First-principles data

* HfZrSiGeO<sub>8</sub> (I-4): PBE0@PBE computed energy band gap 6.87 eV
* Ba3SrRu2O9 (P-3m1): DFT (PBEsol) N(E) within ~0.4 eV of E<sub>F</sub> 0.558 states/eV per atom, spin polarization around the Fermi energy 8.00 %
* WSSe, free-standing 2D crystal, using the TiSSe cell parameters: DFT (PBE) (remark: doubtful) E<sub>vac</sub> − E<sub>VBM</sub> 5.52 eV
* tin telluride (Pnma): DFT (LDA) N(E) within ~0.2 eV of E<sub>F</sub> 0.038 states/eV per atom, Voigt–Reuss–Hill shear modulus 18.39 GPa, Young's modulus (Voigt–Reuss–Hill average) 46.17 GPa, polycrystalline Poisson's ratio ν (Hill average) 0.255; vs experimental value: SnTe (Fm-3m): shear modulus 20.8 GPa (isotropic average of measured elastic constants), Young's modulus 51.2 GPa (ultrasonic pulse echo), Poisson's ratio 0.267 (isotropic average of measured elastic constants)
* CoAl<sub>5</sub> (P2/m): revTPSS computed energy band gap 0.00 eV
* ZnCd<sub>5</sub>Te<sub>6</sub> (P31m), +2% biaxial strain parallel to (0001): DFT (r2SCAN) average volume per atom 34.9 A^3/atom
* trigonal Se (P3221): DFT (r2SCAN) effective mass of electrons 0.29 m_0
* BiTe (P-3m1), +2.4% biaxial strain in the (0001) plane: PBE+D3(BJ) out-of-plane strain normal to (0001) -2.710 %
* 3R-molybdenum disulfide, ε_[0001] = +1%, uniaxial: PBE+D3(BJ) computed minimum direct energy gap 1.785 eV
* CaPbCrNbO<sub>6</sub> (F-43m), using the SrPbCrNbO<sub>6</sub> cell parameters: PBE+U net spin moment 0.30 μB/atom
* WMoSe4 (Pmma), -0.5% biaxial strain in the (001) plane: PBE+D3(BJ) (remark: doubtful) static k value 14.1
* K2WO4 (C2/m), +1.6% biaxial strain in the (001) plane, other dimensions held: PET-OMAD-S (machine-learned potential) (remark: without LO-TO splitting) top zone-centre optical mode 910 cm^-1; vs experimental value: unstrained K2WO4 (C2/m): highest zone-centre phonon 927 cm⁻¹ (powder, Raman spectroscopy)
* GeSiCSn (Pmm2), at 4 GPa: DFT (PBEsol) computed energy band gap 0.00 eV
* willemite-II Si3N4 (I-43d): WC energy per atom referenced to the P63/m structure 83.40 meV/atom
* half-Heusler TiPtGe, ε = +2.4% along [001], all other strain components zero: DFT (PBE) E<sub>strained</sub> − E<sub>unstrained</sub> 5.932 meV/atom, stress along the uniaxial loading direction (positive for tension) 4.540 GPa
* ordered W₀.₅Mo₀.₅PBr (P-6m2, No. 187): optB88-vdW N(E) within ~0.2 eV of E<sub>F</sub> 1.004 states/eV per atom
* InGaSeTe (P4<sub>2</sub>/mcm): DFT (LDA) average volume per atom 25.9 A^3/atom
* diamond cubic silicon (Fd-3m): DFT (PBEsol) ρ<sub>calc</sub> 2.317 g/cm^3, average nearest-neighbor distance 2.356 angstrom, length of lattice vector a 5.440 angstrom, ⟨d<sub>NN</sub>⟩ (Si site, 4-fold coordination) 2.356 angstrom; vs experimental value: density 2.33 g/cm³ (bulk), a = 5.431 Å (α, cF8, 298 K)
* InGaAlAs<sub>3</sub> (Pmm2): DFT (PBEsol) effective mass of electrons 0.04 m_0
* MnFePd<sub>3</sub>Ni<sub>3</sub> (P4mm), -1.5% biaxial strain parallel to (001): DFT (PBEsol) N(E) within ~0.2 eV of E<sub>F</sub> 0.683 states/eV per atom, spin polarization around the Fermi energy -37.37 %, largest single-site spin moment (m<sub>max</sub>) 3.606 Bohr magnetons, E<sub>strained</sub> − E<sub>unstrained</sub> 4.679 meV/atom, mean in-plane normal stress in the tension-positive convention -3.894 GPa
* α-iron: DFT (PBEsol) net spin moment 2.10 μB/atom; vs experimental value: saturation moment per atom 2.2 μB (bcc)
* Ga<sub>5</sub>N<sub>2</sub>P<sub>2</sub>As (R3m), ε_[0001] = -1%, uniaxial: DFT (PBE) average Poisson strain 0.226 %
* CsCl-type RbI (Pm-3m): DFT (r2SCAN) hole effective mass (harmonic mean over directions) 0.930 m_0, melting temperature T<sub>m</sub> 620.0 K; vs experimental value: RbI (Fm-3m): melting point 911 K
* Mg4Zn3O7 (R3m), at 8 GPa: PBEsol+D3 hole effective mass (harmonic mean over directions) 1.216 m_0